## ThCr2Si2-type BaPd2As2 (space group I4/mmm)
vdW-DF-cx results
lattice constant a: 4.469 Å
lattice constant c: 10.343 Å
expt.: a = 4.489, c = 10.322 Å (ThCr2Si2-type tetragonal, single crystal, 300 K, powder X-ray diffraction)

## Cd4P2I3 (space group Pbca)
revPBE+D3 results
lattice constant a: 12.537 Å
lattice constant b: 12.804 Å
lattice constant c: 12.610 Å
expt.: a = 12.654, b = 12.89, c = 12.725 Å (diffraction, on the paper's own axes)

## V (space group Im-3m)
r2SCAN0 results
lattice constant a: 3.018 Å
expt.: a = 3.025 Å (bcc)

## LiCa$_{3}$OsO$_{6}$ (space group R-3c, #167)
r2SCAN results
lattice constant a: 9.252 Å
lattice constant c: 10.741 Å
expt.: a = 9.274, c = 10.78 Å (290 K, diffraction)

## scheelite-type BaMoO4 (space group I41/a)
PBEsol results
lattice constant a: 5.574 Å
lattice constant c: 12.637 Å
expt.: a = 5.58, c = 12.82 Å (scheelite, synchrotron powder X-ray diffraction)

## 2H-WSe$_{2}$
r2SCAN+D4 results
lattice constant a: 3.303 Å
lattice constant c: 13.226 Å
expt.: a = 3.286 Å (2H)

## PdCrO2 (space group R-3m)
r2SCAN+D3 results
lattice constant a: 2.903 Å
lattice constant c: 18.151 Å
expt.: a = 2.923, c = 18.093 Å (delafossite, 300 K, hexagonal setting, synchrotron X-ray powder diffraction)

## defect chalcopyrite HgIn$_{2}$Te$_{4}$ (space group I-4, #82)
vdW-DF3-opt2 results
lattice constant a: 6.283 Å
lattice constant c: 12.500 Å
expt.: a = 6.17, c = 12.3 Å (defect chalcopyrite, 298 K)